formula  space group  system  functional  remark  result  measured
Co2NiGa3  P4/mmm  -  r²SCAN  -  density of states within about 0.4 eV of the Fermi level 0.484 states/eV per atom  -
monoclinic Ca3NF3  P2_1/m  -  SevenNet-0 (machine-learned potential)  -  volume 15.6 Å³ per atom  -
rhombohedral Ti2Ru3P2  R3m  -  r²SCAN  -  formation energy -0.80 eV per atom  -
InAlB2P4  Pmm2  at 7.5 GPa  GW (G0W0 from HSE06)  -  computed smallest direct gap 1.211 eV  -
6H-silicon carbide  -  +1% biaxial strain in the (10-10) plane  PBEsol  without LO-TO splitting  highest zone-center phonon frequency 912 cm⁻¹  unstrained SiC (3C (zinc blende), F-43m): highest zone-centre phonon = 797.5 cm⁻¹ (292 K, FTIR reflectance)
tetragonal LiRu2B2  P4/mbm  -  r2SCAN+SOC  -  formation energy -0.36 eV per atom  -
ZrRuAg2  P4/mmm  -  PBEsol  -  resistivity times mean free path, ρλ (in the basal plane) 53.59 10⁻¹⁶ Ω m²; resistivity times mean free path, ρλ (along c) 37.58 10⁻¹⁶ Ω m²; Poisson's ratio (Hill average) 0.306; longitudinal speed of sound in a polycrystal 5.083 km/s; transverse speed of sound in a polycrystal 2.688 km/s; elastic Debye temperature 351.8 K  -
orthorhombic Ta3Al5  Pmmm  -  HSE03  -  density of states within about 0.2 eV of the Fermi level 0.422 states/eV per atom  -
tetragonal TaCo2Ni  P4/mmm  -  PBEsol  without LO-TO splitting  highest zone-center phonon frequency 271 cm⁻¹  -
Ru2IrNi2Al5  P4mm  +3% uniaxial strain along [100]  r2SCAN-L  -  density of states within about 0.2 eV of the Fermi level 0.421 states/eV per atom  -
La3Al2  Immm  -  PBEsol  -  longitudinal speed of sound in a polycrystal 3.887 km/s; transverse speed of sound in a polycrystal 2.169 km/s; elastic Debye temperature 237.3 K  -
AgCuTl2S4  I-42m  +3.6% biaxial strain in the (001) plane  PBEsol  -  lowest optical phonon at the zone centre (negative if imaginary) 44.72 cm⁻¹  -
tetragonal Hf4GaPbAs6  I-42m  -  rMS-RPBEl  -  density of states within about 0.4 eV of the Fermi level 0.393 states/eV per atom  -
monoclinic Pb2Sn2Se2TeS  Cm  +1.6% uniaxial strain along [010]  PBEsol  -  volume 27.9 Å³ per atom  -
rhombohedral Cd3GeI8  R-3m  +0.5% biaxial strain in the (0001) plane  r2SCAN+rVV10  without LO-TO splitting  highest zone-center phonon frequency 151 cm⁻¹  -
Ag2HgGeS3Te  Cm  -  GW (G0W0 from r2SCAN)  doubtful  computed smallest direct gap 0.806 eV  -
FePt2Ni  P4/mmm  -  PBEsol  -  density of states within about 0.2 eV of the Fermi level 0.889 states/eV per atom; mean Fermi velocity 3.120 10⁵ m/s; spin polarisation near the Fermi level -55.74 %; largest spin moment on one atom 3.145 μB  -
rhombohedral HgAlSbTe  R3m  -  HSE06  -  computed band gap 0.88 eV  -
triclinic Na2PtI2Br4  P-1  -  r²SCAN  -  computed band gap 1.39 eV  -
tetragonal Pd5SiP  P4/mmm  -  PET-OMat-S (machine-learned potential)  -  bulk modulus 169 GPa  -
orthorhombic Rb2CdO2  Ibam  on the lattice of Rb2ZnO2  HSE06  -  computed band gap 3.14 eV  -
rhombohedral Cd3HgSb4As4  R3m  -  r2SCAN-L  doubtful: it includes the strain energy of another functional's geometry  energy of mixing from HgSbAs and CdSbAs in the R3m structure 10.66 meV/atom  -
tetragonal MgYAu2  P4/mmm  -  HSEsol  -  computed band gap 0.00 eV  -
tetragonal Ba3STe2  I4/mmm  -  WC  -  hole mass (harmonic mean over directions) 0.389 m_e  -
tetragonal CsAgSi2  P4_2/mmc  -  vdW-DF2  -  volume 51.7 Å³ per atom  -
PbFCl-type lanthanum fluoride selenide  -  -  r2SCAN+D3(BJ)  -  formation energy -3.37 eV per atom  -
tetragonal Hf3SnO8  I-42m  -  PBEsol  -  lowest optical phonon at the zone centre (negative if imaginary) 54.26 cm⁻¹; mean electronic relative permittivity 5.153; long-wavelength refractive index (mean over directions) 2.270; birefringence (extraordinary less ordinary index) -0.099  -
KMgAgTe2  I-4m2  -  r²SCAN  -  computed band gap 1.95 eV  -
rhombohedral GaIn6Sb2As5  R3m  -  r²SCAN  -  volume 29.6 Å³ per atom  -
tetragonal GdSnS  P4/nmm  -  HSE06  without LO-TO splitting  highest zone-center phonon frequency 338 cm⁻¹  -
tetragonal SrPbSe2  P4/mmm  -  r2SCAN-L  -  formation energy -1.48 eV per atom  -
trigonal CrTiSi3C5  P3m1  +1% biaxial strain in the (0001) plane  LDA  -  net magnetic moment 0.20 μB per atom  -